Formula & Space group & Case & measured & Method & V/N [Å^3/atom] \\
\hline
CuAu-ordered In0.5Ga0.5Sb & P-4m2, tetragonal & -1% (001) biaxial strain & - & DFT (LDA) & 30 \\
In2GaAlP4 & P1, triclinic & ordered, space group P1, 58% unlike pairs & - & DFT-PBEsol & 23 \\
In3As2Sb & P3m1, trigonal & - & - & PET-OMat-S (machine-learned potential) & 32 \\
γ-MoC & - & P = 10 GPa & - & DFT-r2SCAN & 10 \\
Fe2S3 & R-3c, rhombohedral & -1.5% strain applied along the [0001] axis & - & PET-MAD-S 1.6 (machine-learned potential) & 13 \\
K2NiF4-type Sr2MoO4 & - & -1.2% strain applied along the [100] axis & - & PET-OMat-S (machine-learned potential) & 15 \\
FeNiB & Ima2 & - & - & PET-OMat-S (machine-learned potential) & 9 \\
NdAlGe & I41md, tetragonal & +2.4% (001) biaxial strain & - & SevenNet-l3i5 (machine-learned potential) & 23 \\
Hf2ZrTiO8 & I-42m, tetragonal & - & - & WC & 11 \\
WMoC & Pnc2, orthorhombic & +1% strain applied along the [100] axis & - & DFT-r2SCAN & 13 \\
ordered InAs0.5P0.5 & P3m1, trigonal & +2% (0001) biaxial strain & - & PET-OMat-S (machine-learned potential) & 29 \\
WMo7Ir5Pt3 & Pm, monoclinic & -1% strain applied along the [001] axis & - & MACE-MPA-0 (machine-learned potential) & 15 \\
B1 ZnO & - & -0.5% (001) biaxial strain & unstrained ZnO (P63mc): volume 11.90 Å³/atom (293 K, diffraction) & r2SCAN+D3(BJ)-ATM & 10 \\
tetragonal rutile VO2 & - & - & volume 9.77 Å³/atom (diffraction) & DFT-PBEsol & 10 \\
ordered Ga0.5Al0.5N & F-43m, cubic & - & - & PET-OMAD-S (machine-learned potential) & 11 \\
NiCu & P-6m2, hexagonal & -2% (0001) biaxial strain & - & MEAM (force field) & 11 \\
RbGaH4 & I-4m2, tetragonal & - & - & MACE-MPA-0+D3(BJ) (machine-learned potential) & 17 \\
In3GaAs2Sb2 & P-4m2 & - & - & DFT-PBE & 31 \\
HfTi5N6 & C2/m, monoclinic & +0.8% strain applied along the [100] axis & - & MACE-MPA-0 (machine-learned potential) & 10 \\
HgCd2Zn2S5 & R3m, rhombohedral & - & - & DFT-PBE & 24 \\
Si2GeN4 & P21/m, monoclinic & +1% strain applied along the [010] axis & - & PET-OMAD-S+D3(BJ) (machine-learned potential) & 11 \\
Hf3NbC4 & Pm-3m, cubic & P = 4 GPa & - & DFT-PBE & 12 \\
GaSnC2 & R-3m, rhombohedral & P = 7.5 GPa & - & CHGNet 0.3.0 (machine-learned potential) & 12 \\
Mg2N2O7 & C2/m & - & - & MACE-MPA-0+D3(BJ) (machine-learned potential) & 9 \\
InAlO3 & R3c & -2% biaxial strain in the (0001) plane & - & PET-OMat-S (machine-learned potential) & 10 \\
Cd2MnNb2O8 & C2/c, monoclinic & - & - & PBE+U & 13 \\
ordered Sc0.5In0.5N & Pmm2, orthorhombic & - & - & DFT-PBEsol & 12 \\
SiC2 & P-3m1, trigonal & - & - & Tersoff (force field) & 9 \\
Al2PN & P-4m2, tetragonal & - & - & DFT-PBE & 15 \\
Mg3CuO4 & Pm-3m, cubic & - & - & DFT-r2SCAN & 9 \\
ordered Ge0.625Si0.375 & P3m1, trigonal & - & - & SevenNet-0 (machine-learned potential) & 22 \\
CdTe & P63/mmc & - & CdTe (F-43m): volume 34.01 Å³/atom (diffraction) & SevenNet-l3i5 (machine-learned potential) & 29 \\